Calculated properties

| Crystal | Space group | Functional | Volume per atom [Å³/atom] | observed |
|---|---|---|---|---|
| Bi3SbTe6 | R3m | HSE06+D3 | 31.9 | - |
| As2GaNi8 | Immm | GGA-PBEsol | 11.5 | - |
| HfTe2 | P-3m1 | optB86b-vdW | 29.8 | - |
| AlNb8Rh23 | P4/mmm | r²SCAN | 14.5 | - |
| Bi6Ca5Tl2 | Pbam | r2SCAN+rVV10 | 31.7 | - |
| INaNiO6 | P312 | r2SCAN+U+rVV10 | 11.9 | - |
| ordered K0.5Na0.5S | P63/mmc | r2SCAN+rVV10 | 26.1 | - |
| La5Te7 | P-1 | r2SCAN+rVV10 | 39.2 | - |
| CsPdTe | C2/m | r²SCAN | 36.8 | - |
| MnOs3 | Pmmm | r²SCAN | 13.8 | - |
| nitratine (NaNO3) | R-3c | r²SCAN | 12.2 | volume 12.48 Å³/atom (293 K, diffraction) |
| MnO56Pt15Sc16 | R-3m | r²SCAN | 10.8 | - |
| MgO4Ti2 | I41/a | r2SCAN+U | 11.2 | - |
| LaAl2 (lanthanum dialuminide) | P6/mmm | r²SCAN | 25.7 | - |
| BNi2Pt | Pnma | r²SCAN | 10.4 | - |
| GaPS2Se2 | P222 | r2SCAN+rVV10 | 26.8 | - |